First-principles data

At the DFT (r2SCAN) level, the random-alloy phase of Ta5Si0.75Ga2.25 (space group I4/mcm) shows a V/N of 16.4 A^3/atom.
At the DFT (r2SCAN) level, the random-alloy phase of (Mg0.9285Pd0.0715)2Si (space group Fm-3m) shows a V/N of 20.7 A^3/atom.
According to DFT (r2SCAN), orthorhombic CuIrO4 (space group Cmmm) has a V/N of 10.2 A^3/atom.
At the DFT (r2SCAN) level, alpha-tantalum shows a V/N of 18.1 A^3/atom. Experimentally, Ta (Im-3m) has a volume of 18.06 Å³/atom (diffraction).
At the DFT (r2SCAN) level, orthorhombic Gd3AlO6 (space group Cmc2_1) shows a V/N of 13.6 A^3/atom.
According to DFT (r2SCAN), the random-alloy phase of Zr0.75Cr0.25O2 (space group P2_1/c) has a V/N of 11.1 A^3/atom.
At the DFT (r2SCAN) level, the random-alloy phase of Ti0.875V0.125O2 (space group Pbca) shows a V/N of 10.7 A^3/atom.
At the r2SCAN+rVV10 level, the random-alloy phase of Bi6Sb2Te9 (space group R-3m) shows a V/N of 34.4 A^3/atom.
According to r2SCAN+rVV10, CuTeSeCl (space group P21/c) has a V/N of 25.0 A^3/atom.
According to r2SCAN+rVV10, Ca2CoIr (space group R3m) has a V/N of 26.5 A^3/atom.
According to DFT (r2SCAN), CuPN2 (space group I-42d) has a V/N of 9.6 A^3/atom.
At the DFT (r2SCAN) level, the random-alloy phase of Ir0.746Rh0.254 (space group Fm-3m) shows a V/N of 14.1 A^3/atom.
At the r2SCAN+rVV10 level, tetragonal carbon dioxide (space group P4_2/mnm) shows a V/N of 13.5 A^3/atom. Experimentally, CO2 (Pa-3) has a volume of 14.82 Å³/atom (150 K, diffraction).
According to DFT (r2SCAN), the random-alloy phase of ZnSi0.875Ge0.125N2 (space group Pna2_1) has a V/N of 10.4 A^3/atom.
At the r2SCAN+rVV10 level, a random alloy of MoSeTe (space group P63/mmc) shows a V/N of 23.4 A^3/atom.
According to DFT (r2SCAN), the random-alloy phase of CuAl0.875Ga0.125Se2 (space group I-42d) has a V/N of 21.6 A^3/atom.
According to DFT (r2SCAN), rhombohedral Rh3In2S2 (space group R-3m) has a V/N of 17.8 A^3/atom.
At the DFT (r2SCAN) level, orthorhombic La2Ni2In (space group Pbam) shows a V/N of 22.9 A^3/atom.
According to DFT (r2SCAN), Gd2SiO5 (space group C2/c) has a V/N of 13.9 A^3/atom.
According to r2SCAN+rVV10, monoclinic Cs4CeO4 (space group C2/m) has a V/N of 24.2 A^3/atom.
At the r2SCAN+U level, triclinic SrLaMnSnO6 (space group P1) shows a V/N of 12.8 A^3/atom.
At the r2SCAN+rVV10 level, monoclinic AgC2O2 (space group P2_1/c) shows a V/N of 11.8 A^3/atom.
At the r2SCAN+rVV10 level, the random-alloy phase of HfSe0.333S2.667 (space group P2_1/m) shows a V/N of 20.8 A^3/atom.
According to DFT (r2SCAN), chalcopyrite silver aluminum sulfide (space group I-42d) has a V/N of 21.2 A^3/atom. When AgAlS2 (I-42d) is measured, the volume is 20.80 Å³/atom (diffraction).